{"compound": "HOF", "space_group": "No. 19", "method": "HSE06+D3", "lattice constant a [Å]": 4.152, "lattice constant b [Å]": 4.799, "lattice constant c [Å]": 6.061, "density [g/cm³]": 1.980, "mean distance to the nearest neighbour [Å]": 1.134}
{"compound": "Mg2NiAl", "space_group": "No. 194", "system": "-0.75% uniaxial strain along [1-100]", "method": "r2SCAN meta-GGA", "lattice constant a [Å]": 4.224, "lattice constant c [Å]": 8.535, "density [g/cm³]": 3.363, "mean distance to the nearest neighbour [Å]": 2.625, "shortest distance from Ni to its first shell of neighbours [Å]": 2.433, "longest distance from Ni to its first shell of neighbours [Å]": 2.452}
{"compound": "TiV2W", "space_group": "No. 71", "system": "-2% biaxial strain in the (100) plane", "method": "r2SCAN meta-GGA", "lattice constant a [Å]": 3.158, "lattice constant b [Å]": 4.338, "lattice constant c [Å]": 8.460, "density [g/cm³]": 9.558, "mean distance to the nearest neighbour [Å]": 2.594, "shortest distance from Ti to its first shell of neighbours [Å]": 2.683}
{"compound": "K2Mg2SbBi", "space_group": "No. 99", "method": "HSE06 hybrid DFT", "lattice constant a [Å]": 4.854, "lattice constant c [Å]": 8.367, "density [g/cm³]": 3.853, "mean distance to the nearest neighbour [Å]": 3.180}
{"compound": "NbSn2", "space_group": "No. 70", "system": "at 4 GPa", "method": "r2SCAN meta-GGA", "lattice constant a [Å]": 5.616, "lattice constant b [Å]": 9.783, "lattice constant c [Å]": 18.98, "density [g/cm³]": 8.414, "mean distance to the nearest neighbour [Å]": 2.862, "shortest distance from Sn to its first shell of neighbours [Å]": 2.839, "measured": "NbSn2 (Fddd): a = 5.648, b = 9.86, c = 19.127 Å (diffraction, on the paper's own axes); NbSn2 (Fddd) at ambient pressure: density = 8.08 g/cm³"}
{"compound": "Pb5S2Se2Te", "space_group": "No. 160", "method": "r2SCAN meta-GGA", "lattice constant a [Å]": 4.361, "lattice constant c [Å]": 53.35, "density [g/cm³]": 7.856, "mean distance to the nearest neighbour [Å]": 3.059}
{"compound": "Fe3In4", "space_group": "No. 12", "system": "at 4 GPa", "method": "DFT (PBEsol)", "lattice constant a [Å]": 11.78, "lattice constant b [Å]": 4.186, "lattice constant c [Å]": 5.333, "density [g/cm³]": 8.585, "mean distance to the nearest neighbour [Å]": 2.532, "shortest distance from In to its first shell of neighbours [Å]": 2.561}
{"compound": "YAuSnS3", "space_group": "No. 63", "system": "+0.75% biaxial strain in the (001) plane", "method": "r2SCAN meta-GGA", "lattice constant a [Å]": 4.079, "lattice constant b [Å]": 14.26, "lattice constant c [Å]": 10.18, "density [g/cm³]": 5.622, "mean distance to the nearest neighbour [Å]": 2.519, "shortest distance from Au to its first shell of neighbours [Å]": 2.327}
{"compound": "RbNa5As2", "space_group": "No. 71", "system": "+1% biaxial strain in the (010) plane", "method": "HSE06 hybrid DFT", "lattice constant a [Å]": 5.039, "lattice constant b [Å]": 8.917, "lattice constant c [Å]": 11.60, "density [g/cm³]": 2.233, "mean distance to the nearest neighbour [Å]": 3.024, "shortest distance from Rb to its first shell of neighbours [Å]": 3.828}
{"compound": "In4AlN3As2", "space_group": "No. 8", "system": "-1% uniaxial strain along [010]", "method": "r2SCAN meta-GGA", "lattice constant a [Å]": 12.42, "lattice constant b [Å]": 3.680, "lattice constant c [Å]": 9.411, "density [g/cm³]": 6.104, "mean distance to the nearest neighbour [Å]": 2.170, "shortest distance from Al to its first shell of neighbours [Å]": 1.876}
{"compound": "Nb2TiTa2C5", "space_group": "R3m", "system": "at 8 GPa", "method": "r2SCAN meta-GGA", "lattice constant a [Å]": 3.123, "lattice constant c [Å]": 38.16, "density [g/cm³]": 10.13, "mean distance to the nearest neighbour [Å]": 2.198, "shortest distance from C to its first shell of neighbours [Å]": 2.168, "longest distance from C to its first shell of neighbours [Å]": 2.230}
{"compound": "K2AgCuTe2", "space_group": "P-6m2", "method": "DFT (PBEsol)", "lattice constant a [Å]": 4.579, "lattice constant c [Å]": 9.787, "density [g/cm³]": 4.717, "mean distance to the nearest neighbour [Å]": 2.960}